Calculated properties

Formula, Space group, System, experiment, Method, Result
NbS2I2, -, 2D form, -, PBEsol, mean 2D Young's modulus 40.45 N/m
TaN, P63/mmc, -4.5% biaxial strain in the (0001) plane, unstrained TaN (P63/mmc): volume = 9.89 Å³/atom (diffraction), r²SCAN+rVV10, atomic volume 10 Å³/atom